formula & space group & case & theory & remark & mean atomic volume [Å³/atom] & lab value \\
\hline
InAl2AsBi2 & Cm & - & r2SCAN & - & 30.6 & - \\
ordered Hf$_{0.25}$Zr$_{0.75}$Se$_2$ & P-3m1 & -0.8% biaxial strain in the (0001) plane & PBE+D3(BJ) & - & 24.0 & - \\
Ru$_3$Ir & Pmm2 & -1.5% biaxial strain in the (010) plane & r2SCAN & - & 13.4 & - \\
Pb2ZrSnO6 & Fm-3m & at 5 GPa & PET-MAD-S 1.6 (machine-learned potential) & - & 13.6 & - \\
wurtzite SiGe & P63mc & -2.4% uniaxial strain along [0001] & r2SCAN & - & 20.9 & - \\
LiNbS$_2$ & P-6m2 & - & PBEsol & - & 15.6 & LiNbS2 (P63/mmc): volume = 15.49 Å³/atom (diffraction) \\
Mo3 Re1 S8 & P$\bar{6}$m2 & -2.4% (0001) biaxial strain & r²SCAN+D3(BJ) & - & 17.2 & - \\
orthorhombic perovskite SrZrO$_3$ & Pnma & +1.5% uniaxial strain along [010] & rigid-ion Morse (force field) & - & 14.1 & unstrained SrZrO3 (Pnma): volume = 13.79 Å³/atom (diffraction) \\
CoAu2Cu3 & P2/m & - & PET-OMat-S (machine-learned potential) & - & 13.8 & - \\
MnMg & Pm-3m & - & r²SCAN+rVV10 & not the ground state & 18.0 & - \\
Cs2Al2SO3 & R-3m & - & LDA & - & 19.6 & - \\
GaBAs$_2$ & R3m & +2% biaxial strain in the (10-10) plane & CHGNet 0.3.0 (machine-learned potential) & - & 18.4 & - \\
Ba$_3$Ti$_3$O$_8$ & C2/m & +2% uniaxial strain along [100] & PET-OMat-S (machine-learned potential) & - & 14.5 & - \\
kalsilite (KAlSiO$_4$) & P6$_3$ & -2% biaxial strain in the (0001) plane & PBE & - & 14.4 & unstrained KAlSiO4 (P63): volume = 14.35 Å³/atom (diffraction) \\
PbGe$_3$Si$_2$N$_8$ & Pm & -1.2% uniaxial strain along [010] & PBE & - & 12.7 & - \\
TaMo$_3$ & R-3m & - & PBE & - & 16.4 & - \\
ordered GeS$_{0.5}$Se$_{0.5}$ & C2/m & - & PBEsol & - & 20.2 & - \\
rock-salt LaAs & - & -2.4% biaxial strain in the (001) plane & PBE+D3(BJ) & - & 27.7 & unstrained LaAs (Fm-3m): volume = 29.09 Å³/atom (diffraction) \\
Fe$_3$Co$_2$Mn & P-3m1 & +1.5% biaxial strain in the (0001) plane & MEAM (force field) & - & 12.0 & - \\
Ta$_2$VOs & Fm-3m & - & r2SCAN & - & 15.8 & - \\
KLaNbRuO$_6$ & F-43m & +3% uniaxial strain along [111] & SevenNet-l3i5 (machine-learned potential) & - & 13.2 & - \\
Cu3Au-type TiPt$_3$ & - & - & rSCAN & - & 15.1 & volume = 14.80 Å³/atom (diffraction) \\
LaNi4Au & P-6m2 & - & PBEsol & - & 15.3 & - \\
CsCl-type YZn & - & at 4 GPa & r2SCAN & - & 21.4 & YZn (Pm-3m) at ambient pressure: volume = 22.90 Å³/atom (diffraction) \\
HfSi$_2$O$_6$ & C222 & +1% uniaxial strain along [010] & MACE-MPA-0+D3(BJ) (machine-learned potential) & - & 16.9 & - \\
NbWAl$_{10}$ & R-3 & +2% uniaxial strain along [0001] & PET-OMat-S (machine-learned potential) & - & 16.0 & - \\
In3PAsSb & Imm2 & +0.75% biaxial strain in the (100) plane & PET-MAD-S 1.6 (machine-learned potential) & - & 29.8 & - \\
TiSi2-type RuAl$_2$ & - & +2% uniaxial strain along [100] & PBEsol & - & 13.9 & - \\
TiCu & P-6m2 & at 3 GPa & PBEsol & - & 13.4 & TiCu (P4/mmm) at ambient pressure: volume = 14.08 Å³/atom (diffraction) \\
ordered Zn$_{0.25}$Cd$_{0.25}$Hg$_{0.5}$S$_{0.5}$Te$_{0.5}$ & P3m1 & -2% biaxial strain in the (0001) plane & LDA & - & 26.6 & - \\
MgO & - & +1.6% biaxial strain in the (001) plane & rigid-ion Morse (force field) & - & 9.7 & unstrained MgO (Fm-3m): volume = 9.34 Å³/atom (296 K, diffraction) \\
NbNO5 & P4/nmm & - & MACE-MPA-0 (machine-learned potential) & - & 11.4 & - \\